When tetragonal Mn6ZnGeC2 (P4/mmm) is calculated with DFT (LDA), the lattice constant a is 3.717 angstrom, the cell parameter along the c axis is 7.458 angstrom, the ρ is 7.923 g/cm3 and the average nearest-neighbor distance is 2.007 angstrom. We ran PBE+D3(BJ) on Janus SnSSe (P3m1) (-1.5% biaxial strain in the (0001) plane) and found that its lattice constant a is 3.698 angstrom, its cell parameter along the c axis is 5.991 angstrom, its ρ is 5.378 g/cm3, its average nearest-neighbor distance is 2.628 angstrom, its shortest Se nearest-neighbour distance is 2.686 angstrom and its longest Se–X distance (X = first-shell neighbor) is 2.686 angstrom. We ran DFT-PBE on monoclinic V9Co3InGa3 (Pm) and found that its lattice constant a is 4.772 angstrom, its lattice constant b is 4.689 angstrom, its cell parameter along the c axis is 9.589 angstrom and its angle β between the conventional lattice vectors a and c is 90.10 degrees. When orthorhombic Cu2TaNbS6 (Pmc21) is calculated with DFT-PBE, the lattice constant a is 3.519 angstrom, the lattice constant b is 11.98 angstrom, the cell parameter along the c axis is 9.624 angstrom, the ρ is 4.854 g/cm3 and the average nearest-neighbor distance is 2.292 angstrom. We ran PBE+U on monoclinic LiRh3Ni2O8 (Cm) and found that its lattice constant a is 10.17 angstrom, its lattice constant b is 6.163 angstrom, its cell parameter along the c axis is 5.947 angstrom and its angle β between the conventional lattice vectors a and c is 124.0 degrees. We ran DFT-PBE on orthorhombic Pt2TaSi (Pmc21) (uniaxial strain ε = +1.5% along [001]) and found that its lattice constant a is 4.512 angstrom, its lattice constant b is 5.013 angstrom, its cell parameter along the c axis is 5.691 angstrom, its ρ is 15.46 g/cm3, its average nearest-neighbor distance is 2.524 angstrom and its shortest Pt nearest-neighbour distance is 2.456 angstrom. We ran DFT-PBEsol on NaLiFe2P2 (P4mm) (+0.5% biaxial strain in the (001) plane) and found that its lattice constant a is 3.720 angstrom, its cell parameter along the c axis is 6.413 angstrom, its ρ is 3.808 g/cm3, its average nearest-neighbor distance is 2.389 angstrom, its shortest Na nearest-neighbour distance is 2.869 angstrom and its longest Na–X distance (X = first-shell neighbor) is 3.720 angstrom. When rhombohedral Co3NiSi4 (R3) (under biaxial strain of +3% in the (0001) plane) is calculated with DFT-PBE, the lattice constant a is 6.465 angstrom, the cell parameter along the c axis is 7.570 angstrom, the ρ is 6.323 g/cm3, the average nearest-neighbor distance is 2.346 angstrom, the shortest Ni nearest-neighbour distance is 2.323 angstrom and the longest Ni–X distance (X = first-shell neighbor) is 2.767 angstrom. We ran DFT-r2SCAN on trigonal Si3C (P3m1) (under biaxial strain of +1.6% in the (0001) plane) and found that its lattice constant a is 3.475 angstrom, its cell parameter along the c axis is 17.72 angstrom, its ρ is 2.588 g/cm3, its average nearest-neighbor distance is 2.053 angstrom, its shortest Si nearest-neighbour distance is 1.925 angstrom and its longest Si–X distance (X = first-shell neighbor) is 2.353 angstrom. When cubic Sb (antimony) (Pm-3m) (P = 4 GPa) is calculated with DFT-r2SCAN, the lattice constant a is 3.027 angstrom, the ρ is 7.290 g/cm3, the average nearest-neighbor distance is 3.027 angstrom, the shortest Sb nearest-neighbour distance is 3.027 angstrom, the longest Sb–X distance (X = first-shell neighbor) is 3.027 angstrom and the ΔV/V is -5.730 %. As measured, Sb (Pm-3m) at ambient pressure has a = 3.16 Å (diffraction). As measured, Sb (rhombohedral, R-3m) at ambient pressure has a density of 6.7 g/cm³ (293 K). When Zn2SbTaAs4 (Pmm2) is calculated with DFT-r2SCAN, the lattice constant a is 4.102 angstrom, the lattice constant b is 8.560 angstrom, the cell parameter along the c axis is 5.754 angstrom, the ρ is 6.026 g/cm3 and the average nearest-neighbor distance is 2.490 angstrom. We ran DFT-PBEsol on CoAg (P-6m2) (-3.6% uniaxial strain along [1-100]) and found that its lattice constant a is 2.613 angstrom, its cell parameter along the c axis is 4.487 angstrom, its ρ is 10.14 g/cm3, its average nearest-neighbor distance is 2.613 angstrom, its shortest Ag nearest-neighbour distance is 2.613 angstrom and its longest Ag–X distance (X = first-shell neighbor) is 2.738 angstrom.